CaMo2O5 (P21/m), +3% biaxial strain in the (100) plane, other dimensions held by PBEsol (remark: doubtful: it relaxed to a cell whose proportions differ from the given one's by over 8%) => electronic DOS in a window of about ±0.4 eV centered on the Fermi energy 0.451 states/eV per atom, strain-induced change in total energy 19.78 meV per atom, mean in-plane normal stress in the tension-positive convention 7.561 GPa
Zr₃C₂ (#164), (112̄0) plane strained biaxially by -1.5% by HSE06 => theoretical Eg 0.00 eV
RhGeO₄ (#65) by LDA (remark: doubtful: it includes the strain energy of another functional's geometry) => ΔHf -1.53 eV/atom
VZrCN (#166) by r2SCAN => electronic DOS in a window of about ±0.2 eV centered on the Fermi energy 0.480 states/eV per atom
niobium(II) sulfide (#63) by optB86b-vdW => V/N 15.5 Å³/atom; vs experiment: NbS (P-6m2): volume = 15.55 Å³/atom (diffraction)
RbGeSbBr₆ (#149), under uniaxial strain of +2% in the [0001] direction by r2SCAN => lowest q = 0 optical phonon frequency ν_opt (minus sign if imaginary) -61.79 cm⁻¹, mean clamped-ion dielectric constant 3.757, n_avg (long-wavelength limit, mean over directions) 1.938, extraordinary minus ordinary refractive index -0.307
ordered Cd₀.₅Zn₀.₅Se (#115) by HSE06 => theoretical Eg 1.82 eV; vs experiment: Cd0.5Zn0.5Se (alloy, F-43m): band gap = 2.1 eV (experimental value quoted from Adachi's 2009 compilation)
Cd₂Ag₃ (#71), under uniaxial strain of -3% in the [001] direction by vdW-DF3-opt1 => theoretical Eg 0.00 eV